Calculated properties

With HSE, we obtain for monoclinic NbOBrF in C2 a computed band gap of 1.53 eV. With r2SCAN, static, by perturbation theory, we obtain for orthorhombic ZnMoTeO<sub>6</sub> in P2<sub>1</sub>2<sub>1</sub>2 a powder-averaged static d of 5.07 pm/V and a largest static d for like polarisations of 6.93 pm/V. With r²SCAN, we obtain for AgScS2 in C2 a static dielectric constant of 19.1. When K2PuCl6 (C2/m) is measured, the volume is 31.14 Å³/atom (diffraction). With r2SCAN+rVV10, we obtain for K2PuCl6 in C2/m a volume of 29.2 Å³ per atom. Calculations on NaBeH3 in P212121 with HSE yield a computed least direct gap of 6.48 eV, a density of 1.14 g/cm³ and an energy above competing phases of -23 meV/atom. With r²SCAN, we obtain for hexagonal ScRh<sub>6</sub>P<sub>4</sub> in P-6 a magnetic moment of 0.00 μB per atom. With r2SCAN+U, we obtain for delafossite AgFeO2 in R-3m a formation energy of -1.17 eV per atom. Experiment gives B2O3 (amorphous) a static permittivity of 3.2 (trace sodium oxide impurity). Calculations on alpha-B2O3 in P3121 with r²SCAN yield a static dielectric constant of 4.9. Calculations on LaIr5Pd2Ga9 in I4mm with r²SCAN yield a density of 12.11 g/cm³, an energy above competing phases of 95 meV/atom, a cohesive energy of 4.86 eV/atom and a states at Fermi level of 0.30 per eV per atom. Calculations on defect chalcopyrite CdAl2Te4 in I-4 with r²SCAN yield an electronic permittivity by r2SCAN of 7.16. Calculations on Ca3MgSi2 in Pmc21 with r2SCAN+rVV10 yield a density-of-states mass of the electrons of 1.12 mₑ, an electron mass in the lightest direction of 0.29 mₑ, an electron mass in the heaviest direction of 2.93 mₑ, an electrons' distance to the next band at their edge of 0.68 eV, a density-of-states mass of the holes of 0.54 mₑ and a hole mass in the lightest direction of 0.17 mₑ. Calculations on cubic germanium(IV) nitride in I-43d with GGA-PBEsol yield a computed band gap of 1.85 eV.